Calculated properties

rhombohedral ordered NaTa0.5Nb0.5O3 (R3), under biaxial strain of +1.5% in the (0001) plane, other dimensions fixed by PBE0@PBE -> theoretical minimum direct band gap 6.878 eV
tetragonal ordered Mg0.75Zn0.25O (P4/mmm) by HSE06@PBE -> theoretical minimum direct band gap 5.619 eV
tetragonal Ga3Y2N5 (I4/mmm) by DFT (r2SCAN) -> theoretical minimum direct band gap 0.918 eV
rhombohedral MoS2 by GW (G0W0 from PBE) -> theoretical minimum direct band gap 2.305 eV
rhombohedral NbKO3 by GW (G0W0 from LDA) -> theoretical minimum direct band gap 4.744 eV
monoclinic ordered W0.75Mo0.25Se1.75Te0.25 (Cm), applied [001]–[010] shear of +1.12% by DFT-PBE -> theoretical minimum direct band gap 1.155 eV
rhombohedral GaIn2ScO6 (R3), -2.4% strain applied along the [11-20] axis by RPBE -> theoretical minimum direct band gap 2.964 eV
monoclinic Al2InSc3N6 (C2), -2% strain applied along the [001] axis by PBE0 -> theoretical minimum direct band gap 3.654 eV
tetragonal ordered Ge0.5Si2.5N4 (I-4), +1% (001) biaxial strain by DFT-PBEsol -> theoretical minimum direct band gap 3.704 eV
AlTaO4 (P-4m2) by SCAN -> theoretical minimum direct band gap 3.465 eV
orthorhombic ordered Ga0.5Al0.5P0.5Sb0.5 (Pmm2) by rev-vdW-DF2 (remark: doubtful: the gap is so narrow that the bands may be crossed or inverted) -> theoretical minimum direct band gap 0.292 eV
KAlO2 (Fd-3m), on the lattice of RbAlO2 by DFT (LDA) -> theoretical minimum direct band gap 2.728 eV
GaAlO3 (R3c), +1% biaxial strain in the (0001) plane by DFT (LDA) -> theoretical minimum direct band gap 4.130 eV [experimental value: GaAlO3 (alloy, R-3c): band gap 6.45 eV (film, XPS energy-loss onset)]
Sb2STe2, nanosheet, +0.75% in-plane biaxial strain by hybrid DFT (HSE06) -> theoretical minimum direct band gap 1.170 eV
alpha-GeTe, +1.5% strain applied along the [11-20] axis by PBE0@PBE -> theoretical minimum direct band gap 1.236 eV
stishovite (SiO2) (P42/mnm) by GW (G0W0 from PBE) -> theoretical minimum direct band gap 8.168 eV [experimental value: optical gap 8.75 eV (single crystal, 290 K, optical absorption threshold)]
SrBi2Se4, sheet by DFT-PBEsol -> theoretical minimum direct band gap 1.498 eV
cubic LaAlO3 (Pm-3m), +3% uniaxial strain along [110] by DFT (r2SCAN) -> theoretical minimum direct band gap 3.760 eV [experimental value: unstrained LaAlO3 (perovskite, R-3c): band gap 5.6 eV]
half-Heusler BiNiLu by hybrid DFT (HSE06) (remark: doubtful: the run may have ended in a false, metastable or unconverged electronic or spin state) -> theoretical minimum direct band gap 0.982 eV
B1 BaO by PBE0 -> theoretical minimum direct band gap 4.154 eV [experimental value: smallest direct gap 3.98 eV (NaCl type, single crystal, 2 K, direct gap at X point)]
orthorhombic ordered Ga0.2Al0.8Sb (Imm2) by DFT-PBEsol -> theoretical minimum direct band gap 1.047 eV [experimental value: Ga0.2Al0.8Sb (alloy, F-43m): band gap 1.49 eV (300 K, cast ingot, p-type 8.6e17 to 2.8e18 cm-3, optical)]
hexagonal ordered Sn0.5Si0.5O2 (P63mc) by HSE06@PBE -> theoretical minimum direct band gap 4.920 eV
tetragonal Sn2LaRbO6 (P4/mmm), -0.75% (100) biaxial strain by DFT-PBEsol -> theoretical minimum direct band gap 1.957 eV
Al2PSb (P-4m2), +2.4% uniaxial strain along [100] by PBE+D3 -> theoretical minimum direct band gap 0.472 eV
NaLaZr2O6 (Cm) by GW (G0W0 from PBEsol) -> theoretical minimum direct band gap 5.629 eV
rhombohedral ordered PbS0.6Se0.4 (R-3m) by DFT-PBEsol -> theoretical minimum direct band gap 0.174 eV
orthorhombic perovskite TiBaO3 by r2SCAN0 -> theoretical minimum direct band gap 5.071 eV [experimental value: TiBaO3 (tetragonal, P4mm): smallest direct gap 3.13 eV (single crystal, 298 K, from k^2 extrapolation, optical absorption edge)]
hexagonal BN by GW (G0W0 from LDA) -> theoretical minimum direct band gap 4.945 eV [experimental value: BN (hexagonal (layered), P63/mmc): smallest direct gap 6.42 eV (film, 300 K, photocurrent excitation spectroscopy)]
rhombohedral GaInO3 (R32) by WC -> theoretical minimum direct band gap 1.522 eV [experimental value: GaInO3 (β-Ga2O3 type, C2/m): band gap 3.3 eV (approximate)]
rhombohedral ordered Mg0.5Cd0.5SnO3 (R3), at 10 GPa by DFT (LDA) -> theoretical minimum direct band gap 1.968 eV
rocksalt LiCl (Fm-3m) by HSE06@PBE -> theoretical minimum direct band gap 7.571 eV [experimental value: band gap 9.4 eV (NaCl structure)]
orthorhombic Ti2PbSrO6 (Pmm2), under biaxial strain of -2.25% in the (010) plane, other dimensions fixed by DFT-PBEsol -> theoretical minimum direct band gap 2.114 eV